{"formula": "AgNaBr2", "sg": "P4/mmm", "xc": "PET-OMAD-S (machine-learned potential)", "cell volume per atom [A^3/atom]": 24.0}
{"formula": "fluorite-type cobalt disilicide", "case": "at a pressure of 4 GPa", "xc": "DFT-PBEsol", "cell volume per atom [A^3/atom]": 12.2, "experiment": "CoSi2 (Fm-3m) at ambient pressure: volume 12.87 Å³/atom (diffraction)"}
{"formula": "Föppl-structure lithium peroxide", "case": "-3% equibiaxial strain in (11-20)", "xc": "DFT-PBEsol", "cell volume per atom [A^3/atom]": 7.6, "experiment": "unstrained LiO (P63/mmc): volume 8.47 Å³/atom (diffraction)"}
{"formula": "BaSr", "sg": "Pm-3m", "xc": "PET-OMAD-S (machine-learned potential)", "cell volume per atom [A^3/atom]": 55.3}
{"formula": "InGaBAs3", "sg": "Imm2", "xc": "PET-OMat-S (machine-learned potential)", "cell volume per atom [A^3/atom]": 21.9}
{"formula": "CaCl2 (calcium chloride)", "sg": "Fm-3m", "xc": "DFT-r2SCAN", "cell volume per atom [A^3/atom]": 25.1, "experiment": "CaCl2 (Pnnm): volume 28.09 Å³/atom (diffraction)"}
{"formula": "NiAs-type titanium arsenide", "xc": "WC", "cell volume per atom [A^3/atom]": 17.4}
{"formula": "zinc-blende ZnS", "case": "at a pressure of 5 GPa", "xc": "Stillinger-Weber (force field)", "cell volume per atom [A^3/atom]": 18.9, "experiment": "ZnS (F-43m) at ambient pressure: volume 19.09 Å³/atom (diffraction)"}
{"formula": "body-centered cubic niobium", "case": "at a pressure of 6 GPa", "xc": "DFT-r2SCAN", "cell volume per atom [A^3/atom]": 17.5, "experiment": "Nb (Im-3m) at ambient pressure: volume 17.98 Å³/atom (diffraction)"}
{"formula": "AlCu2Co", "sg": "P4/mmm", "xc": "EAM (force field)", "remark": "doubtful: it relaxed to a cell whose proportions differ from the given one's by over 8%", "cell volume per atom [A^3/atom]": 12.9}
{"formula": "zinc-blende GaP", "sg": "F-43m", "xc": "DFT-PBE", "cell volume per atom [A^3/atom]": 20.9, "experiment": "volume 20.24 Å³/atom (diffraction)"}
{"formula": "BN (boron nitride)", "sg": "F-43m", "case": "at a pressure of 6 GPa", "xc": "GFN1-xTB (tight binding)", "cell volume per atom [A^3/atom]": 5.8, "experiment": "BN (F-43m) at ambient pressure: volume 5.91 Å³/atom (diffraction)"}